## H1 Hf1 N1 O1 (space group No. 62)
r2SCAN+D4 results
atomic volume: 9.3 Å³ per atom

## Au2 Cr1 (space group No. 12)
r2SCAN results
atomic volume: 16.7 Å³ per atom

## Ag3BCl6 (space group C2/m)
r2SCAN results
atomic volume: 24.6 Å³ per atom

## In1 Pt2 Th2 (space group No. 127)
r2SCAN results
atomic volume: 24.1 Å³ per atom

## CsSnI3 (space group Pnma)
r2SCAN+rVV10 results
atomic volume: 45.5 Å³ per atom
expt.: volume = 43.59 Å³/atom (300 K, diffraction)

## Ge1 Ir1 La1 Pt1 Si1 (space group No. 129)
r2SCAN results
atomic volume: 18.4 Å³ per atom

## Al3 Au1 Gd1 (space group No. 123)
r2SCAN results
atomic volume: 19.7 Å³ per atom

## SrAuIn (space group Pnma)
r2SCAN results
atomic volume: 26.3 Å³ per atom

## As1 F7 Rb1 Sb1 (space group No. 1)
r2SCAN+D3 results
atomic volume: 17.4 Å³ per atom

## PbB2O3F2 (space group Pmn21)
r2SCAN+rVV10 results
atomic volume: 10.0 Å³ per atom

## B2 In1 La1 O6 (space group No. 167)
r2SCAN results
atomic volume: 12.1 Å³ per atom

## tetragonal CsAgCl2
rev-vdW-DF2 results
atomic volume: 30.8 Å³ per atom
expt.: CsAgCl2 (Cmcm): volume = 29.84 Å³/atom (diffraction)

## K1 N3 (space group No. 12)
r2SCAN results
atomic volume: 16.7 Å³ per atom
expt.: K1 N3 (I4/mcm): volume = 16.62 Å³/atom (diffraction)

## Al1 Li1 S2 (space group No. 26)
r2SCAN+rVV10 results
atomic volume: 19.5 Å³ per atom

## BaPtSi (space group P213)
r2SCAN+rVV10 results
atomic volume: 24.5 Å³ per atom

## La1 Na1 S2 (space group No. 141)
r2SCAN+rVV10 results
atomic volume: 25.1 Å³ per atom